Q: What does GGA-PBE give for HfO₄Ti in P2/c?
A: The calculated band gap is 2.84 eV.
Experimentally, HfO4Ti (orthorhombic, Pbcn) has an optical gap of 3.42 eV (film, annealed, indirect allowed transition, XPS Hf:Ti 0.38:0.62, optical absorption).

Q: What does r²SCAN give for the (001) facet of stishovite (O₂Si) in P4₂/mnm (8.0 Å thick film)?
A: The calculated band gap is 3.29 eV.
Experimentally, bulk O2Si (P42/mnm) has an optical gap of 8.75 eV (single crystal, 290 K, optical absorption threshold).

Q: What does HSE06@PBE give for AlLu₃O₆ in Cm?
A: The calculated band gap is 5.34 eV.

Q: What does HSE06@PBE give for Al₂GaO₆Y in R3?
A: The calculated band gap is 5.78 eV.

Q: What does SCAN give for HfS₄Zr in I-4m2?
A: The calculated band gap is 0.73 eV.

Q: What does DFT-LDA give for an isolated sheet of BiSb₃Te₆ in Cm (number of layers: 2)?
A: The calculated band gap is 0.42 eV.
When bulk BiSb3Te6 (alloy, R-3m) is measured, the band gap is 0.17 eV (FTIR absorption edge).

Task: estimate the RPBE result for Al₂Cu(001) surface in Immm (16.6 Å thick film).
Answer: calculated band gap 0.00 eV
Experiment gives bulk Al2Cu (Al2Cu type, I4/mcm) a band gap of 0 eV (a metal, no gap).

Task: estimate the HSE06@PBE result for an isolated sheet of GeS₂Se₂Sn in Cm (number of layers: 2) (remark: doubtful: the step to a band edge, which was taken from another method's bands, may not hold here).
Answer: calculated band gap 0.90 eV

Q: What does rVV10 give for BaPbS₂ in R-3m?
A: The calculated band gap is 1.71 eV.

Q: What does r²SCAN give for 2H-AsGa(11-20) surface (10.2 Å thick film)?
A: The calculated band gap is 1.57 eV.
In the lab, bulk AsGa (cubic, F-43m) shows a band gap of 1.42 eV (direct).

Task: estimate the HSE06@PBE result for AsGaInP in Pmc2₁.
Answer: calculated band gap 0.99 eV

Task: estimate the HSEsol result for AlO₃Y in R-3c.
Answer: calculated band gap 6.75 eV

Task: estimate the GLLB-SC result for an isolated sheet of S₃Sb₄Se₃ in Pmn2₁ (1 ML).
Answer: calculated band gap 2.04 eV
Experiment gives S3Sb4Se3 (alloy, Pnma) a band gap of 1.33 eV (nanostructure, optical absorption).

Q: What does r²SCAN give for OII-HfO₂(001) surface (6.5 Å thick film)?
A: The calculated band gap is 4.51 eV.
As measured, bulk HfO2 (phase not stated) has a band gap of 5.78 eV.

Task: estimate the r²SCAN result for O₆SnSr₂Zr(100) surface in P4/mbm (8.7 Å thick film).
Answer: calculated band gap 2.91 eV

Q: What does GGA-PBE give for B₄Co₄Ni₃Pt in Amm2?
A: The calculated band gap is 0.00 eV.